Calculated properties

| Compound | Space group | System | Method | Remark | Result | observed |
|---|---|---|---|---|---|---|
| CsCrP2Te7 | C2 | - | PW91 | - | highest spin moment of any atom 2.676 μB | - |
| Ni7AuIn4 | P-6m2 | - | DFT-PBEsol | - | ΔEf 0.00 eV/atom | - |
| KBaHfNbO6 | F-43m | - | DFT-PBEsol | - | lowest zone-center optical phonon frequency (negative if imaginary) 116.5 cm⁻¹; mean electronic dielectric constant ε∞ 5.204; directionally averaged long-wavelength refractive index 2.281; signed birefringence (nε − nω) 0.000 | - |
| CdZn2SeTe2 | P3m1 | - | Stillinger-Weber (force field) | - | volume per atom 28.0 Å³ per atom | - |
| Ga4Al3As7 | Cm | +1.2% biaxial strain in the (100) plane | DFT (LDA) | - | largest As–ligand distance in the first coordination shell 2.464 angstrom; lattice strain Δd/d0 of the (100) planes -0.672 % | - |
| zinc arsenide | Pn-3m | - | DFT-PBEsol | - | volume per atom 19.9 Å³ per atom | volume 19.61 Å³/atom (diffraction) |
| CdZnSSe | Pmm2 | +2.25% biaxial strain in the (100) plane | DFT-PBEsol | - | theoretical energy band gap 0.65 eV | Cd0.5Zn0.5S0.5Se0.5 (wurtzite, P63mc): band gap 2.45 eV (film, 300 K, optical transmission) |
| Ru2NiSi6 | Immm | - | DFT (r2SCAN) | - | theoretical energy band gap 0.00 eV | - |
| HfNbO4 | R-3m | -1% biaxial strain in the (0001) plane | PET-OMat-S (machine-learned potential) | - | volume per atom 10.7 Å³ per atom | - |
| WMoS3Se | P3m1 | -1% biaxial strain in the (0001) plane | HSE06@PBE | - | theoretical energy band gap 1.28 eV | - |
| cubic perovskite lead metastannate | Pm-3m | - | DFT-PBE | - | volume per atom 13.9 Å³ per atom | PbSnO3 (Fd-3m): volume 15.39 Å³/atom (diffraction) |
| Ti4TaC5 | I4/mmm | - | MACE-MPA-0 (machine-learned potential) | - | volume per atom 10.4 Å³ per atom | - |
| rock-salt lithium chloride | - | +4.5% biaxial strain in the (110) plane, other dimensions held | PBE+D4 | doubtful | hole eff. mass (directional harmonic avg.) 1.194 m_e | - |
| SrCaSn2O6 | Fm-3m | - | SCAN | - | effective mass of electrons 0.23 m_e | - |
| CaTi2O4 | Cmcm | -0.8% uniaxial strain along [010] | DFT-PBE | - | N(E) within ~0.4 eV of EF 0.413 states/eV per atom; ΔE vs. the undeformed cell 0.480 meV/atom; longitudinal stress in uniaxial tension (+) or compression (−) -1.691 GPa | - |
| AgSbTi2O6 | R3 | - | MACE-MPA-0 (machine-learned potential) | - | single-crystal elastic constant C44 0.72 GPa; polycrystalline Poisson's ratio ν (Hill average) 0.339 | - |
| Sr2HfNbO6 | P4/mmm | - | DFT-PBE | - | DOS(EF) 0.237 states/eV per atom | - |
| h-boron nitride | - | +1.5% uniaxial strain along [1-100] | DFT (LDA) | - | ΔE vs. the undeformed cell 4.793 meV/atom; longitudinal stress in uniaxial tension (+) or compression (−) 12.89 GPa | - |
| rubidium chloride | Fm-3m | on the lattice of KCl | DFT (LDA) | - | hole eff. mass (directional harmonic avg.) 1.109 m_e | - |
| 4H-gallium selenide | - | -1.2% biaxial strain in the (0001) plane | PBE+D4 | - | theoretical energy band gap 1.07 eV | GaSe (P63mc): band gap 2.3 eV (film, 3 layers, 77 K, scanning tunnelling spectroscopy) |
| TlLiI2 | P4/mmm | - | MACE-MPA-0 (machine-learned potential) | - | ΔEf -0.89 eV/atom | - |
| CdCl2-type cadmium bromide | - | - | PBE+D3(BJ) | - | theoretical energy band gap 2.76 eV | band gap 4.47 eV |
| alpha-tin | Fd-3m | -1.5% uniaxial strain along [111] | DFT-PBEsol | - | volume per atom 34.4 Å³ per atom | unstrained Sn (Fd-3m): volume 34.19 Å³/atom (diffraction) |
| MgTe3 | P-421m | - | DFT-PBEsol | - | lowest zone-center optical phonon frequency (negative if imaginary) 30.38 cm⁻¹ | - |
| ordered SnS0.5Te0.5 | P4/nmm | at 3 GPa | DFT (LDA) | doubtful | N(E) within ~0.2 eV of EF 0.084 states/eV per atom | - |
| ordered Si0.5Ge0.5 | Pm | -2% uniaxial strain along [001] | WC | doubtful: the gap is so narrow that the bands may be crossed or inverted | theoretical energy band gap 0.14 eV | Si0.5Ge0.5 (alloy, amorphous): optical gap 1.43 eV (film, hydrogenated a-Si,Ge:H, about 50 at.% Ge, magnetron sputtered, Tauc plot) |
| bcc tantalum | - | - | DFT-PBE | - | N(E) within ~0.2 eV of EF 1.275 states/eV per atom; Fermi-surface average of vF 6.278 10⁵ m/s | - |
| La2Mn2RhSi5 | Ibam | - | DFT-PBE | - | highest spin moment of any atom 2.190 μB | - |
| ordered GaP0.6As0.4 | R3m | - | DFT (r2SCAN) | - | theoretical lowest direct band-gap energy E_dir 1.317 eV | GaP0.6As0.4 (alloy, F-43m): smallest direct gap 2.16 eV (polycrystal, 1e+17 carriers per cm³, 300 K, electroreflectance) |
| Hg3STe2 | P3m1 | - | DFT-PBEsol | doubtful | c 10.94 angstrom | - |
| ordered ZnS0.5Se0.5 | P3m1 | +1.5% uniaxial strain along [11-20], other dimensions held | Stillinger-Weber (force field) | - | ΔE vs. the undeformed cell 1.736 meV/atom; longitudinal stress in uniaxial tension (+) or compression (−) 1.702 GPa | - |
| Nb2WMo | P2/m | -3.6% biaxial strain in the (100) plane, other dimensions held | DFT (r2SCAN) | - | theoretical energy band gap 0.00 eV | - |